LDA predicts that Pt4AuNi5 intermetallic (P4/mmm) (remark: doubtful) has an arithmetic mean of the Voigt and Reuss shear moduli of 93.19 GPa, a Hill-averaged Young's modulus of 248.6 GPa, a C11 of 406.9 GPa, a C12 of 178.1 GPa, a C13 of 204.8 GPa and a C33 of 282.1 GPa.

PET-OMat-S (machine-learned potential) predicts that La9Mn2Sn3 intermetallic (P-3m1) has an atomic volume of 30.5 Å³/atom.

r²SCAN predicts that CoNiCu intermetallic (I4mm) has an atomic volume of 10.9 Å³/atom.

PBEsol gives the sodium platinum sulfide Na2PtS2 (Immm) (uniaxial [010] strain of +1.6%, laterally clamped) a hole conductivity effective mass (directional harmonic mean) of 1.105 m0, an energy relative to the unstrained structure of 0.988 meV atom⁻¹ and a stress along the uniaxial loading direction (positive for tension) of 1.215 GPa.

WC gives CdSiO3 (R-3) an atomic volume of 10.5 Å³/atom. In the lab, CdSiO3 (P21/c) shows a volume of 12.62 Å³/atom (293 K, diffraction).

HSE12 gives C8H18N2Te4 (C2/m) (+1.5% (100) biaxial strain, out-of-plane dimension fixed) an effective mass of electrons of 1.20 m0.

SCAN predicts that a 2D sheet of C3NH5Br has an E_vac − E_VBM of 6.91 eV.

r²SCAN predicts that ZnSnBi2 intermetallic (Pmmn) (uniaxially strained by +1% along [001]) has a longest center-to-vertex distance in the Zn coordination polyhedron of 3.391 Å and a strain averaged over the two transverse directions of -0.409 %.

LAK gives LaZrNO2 (Pmma) (on the lattice of LaTiNO2) (remark: doubtful) a hole conductivity effective mass (directional harmonic mean) of 0.611 m0.

rVV10 gives C14H12N2S4 (P-1) (remark: doubtful: the cell isn't fully relaxed) a calculated band gap of 0.67 eV.

r²SCAN predicts that the lanthanum chromium hydride LaCrH6 (R-3m) has an atomic volume of 9.6 Å³/atom.

PET-OMat-S (machine-learned potential) predicts that NbCr5Mo6 (Immm) has an atomic volume of 14.3 Å³/atom.

N12 predicts that Pb4Sn3S6Se (Cm) (external pressure of 2 GPa) has an atomic volume of 24.9 Å³/atom.

r2SCAN+SOC gives Ti3AuIn2 (P4/mmm) (on the lattice of Sc3AuIn2) a calculated band gap of 0.00 eV.

r²SCAN predicts that the strontium lutetium indium telluride Sr2LuInTe4 (Imma) (62% unlike-species pairs, C2/m ordering) has a density of electronic states g(E) within roughly 0.4 eV on either side of the Fermi level of 0.156 states/eV per atom and a total energy with respect to the P2/m configuration with 46% unlike-atom pairs of -4.691 meV atom⁻¹.

rVV10 gives n-decane (C10H22) (external pressure of 1 GPa) an atomic volume of 6.8 Å³/atom. In experiments on C10H22 (P-1) at ambient pressure, the volume is 7.93 Å³/atom (150 K, diffraction).